Calculated properties

hexagonal close-packed Pb by PW91 → density of states within about 0.2 eV of the Fermi level 0.568 states/eV per atom, mean Fermi velocity 10.09 10⁵ m/s
rock-salt CaSe, -3% biaxial strain in the (001) plane by AM05 → hole mass (harmonic mean over directions) 0.368 m_e
NbC (space group P63/mmc, No. 194) by PBEsol → elastic constant C33 565.8 GPa, elastic constant C44 102.6 GPa, Poisson's ratio (Hill average) 0.297, longitudinal speed of sound in a polycrystal 8.038 km/s, transverse speed of sound in a polycrystal 4.316 km/s, elastic Debye temperature 645.7 K; vs expt.: NbC (Fm-3m): Poisson's ratio 0.22 (experiment of Brown et al. 1966); NbC (NaCl type, Fm-3m): Debye temperature 740 K (from elastic constants)
Al3AsSb2 (space group P3m1) by PBEsol (remark: without LO-TO splitting) → highest zone-center phonon 354 cm⁻¹
CaCAs2 (space group R-3m) by AM05 → formation energy 0.30 eV per atom
MgZnO2 (space group R3m, No. 160) by PBE+D3 → volume 12.1 Å³ per atom
MgZnSe2 (space group P3m1, No. 156), -0.5% biaxial strain in the (0001) plane by PBEsol → electron effective mass 0.13 electron masses
AlB2-type VB2 by PBEsol → elastic Debye temperature 1164 K; vs expt.: Debye temperature 880 K
CaMgSi2O6 (space group R-3) by PBEsol → bulk modulus 133 GPa; vs expt.: CaMgSi2O6 (diopside, C2/c): bulk modulus 114 GPa (300 K)
SrI2 (space group Fm-3m) by RPBE → calculated smallest direct gap 3.629 eV
SnGe (space group F-43m, No. 216), +0.8% biaxial strain in the (001) plane by PBEsol → volume 28.7 Å³ per atom
TaWC (space group P3m1, No. 156) by PET-OMAD-S (machine-learned potential) → bulk modulus 276 GPa
GaBSb2 (space group P-4m2, No. 115) by PET-OMAD-S (machine-learned potential) → formation energy 0.25 eV per atom
Na2PtH4 (space group I4/mmm, No. 139), +2% biaxial strain in the (001) plane by r2SCAN → volume 13.2 Å³ per atom; vs expt.: unstrained Na2PtH4 (I4/mmm): volume 13.49 Å³/atom (diffraction)
K4ZnAs2 (space group R-3m, No. 166) by r2SCAN → lattice constant a 5.735 Å, lattice constant c 26.86 Å, density 2.420 g/cm³, mean distance to the nearest neighbour 2.910 Å, shortest distance from K to its first shell of neighbours 3.312 Å, longest distance from K to its first shell of neighbours 4.000 Å; vs expt.: a = 5.753, c = 26.866 Å (293 K, diffraction structure refinement)
epsilon-TaN (space group P-62m, No. 189), at 9 GPa by PBEsol → volume 10.9 Å³ per atom; vs expt.: TaN (P-62m) at ambient pressure: volume 11.34 Å³/atom (diffraction)
B1 ZrC by PBE → density of states within about 0.4 eV of the Fermi level 0.152 states/eV per atom
ZnCO3 (space group R-3c, No. 167), on the lattice of CdCO3 by r2SCAN → electron effective mass 0.57 electron masses
MoSiC2 (space group P-4m2) by PBEsol → volume 11.6 Å³ per atom
Na (space group Im-3m, No. 229) by PBE → highest zone-centre vibration of the computed cell 116.3 cm⁻¹, Poisson's ratio (Hill average) 0.344; vs expt.: Poisson's ratio 0.315 (bcc, 90 K)
otavite (CdCO3) (space group R-3c, No. 167) by LDA → hole mass (harmonic mean over directions) 1.506 m_e
In3BSb4 (space group P-43m, No. 215) by SCAN → density of states within about 0.2 eV of the Fermi level 0.076 states/eV per atom
Li8TeS3 (space group Pm-3m) by PBEsol → hole mass (harmonic mean over directions) 0.603 m_e, shear modulus (Hill average) 28.11 GPa, Young's modulus (Hill average) 67.28 GPa, highest zone-centre vibration of the computed cell 508.3 cm⁻¹, energy of mixing from Li2S and Li2Te in the Fm-3m structure 35.51 meV/atom, Poisson's ratio (Hill average) 0.197
Ir2CuAl (space group P3m1, No. 156) by r2SCAN → volume 13.6 Å³ per atom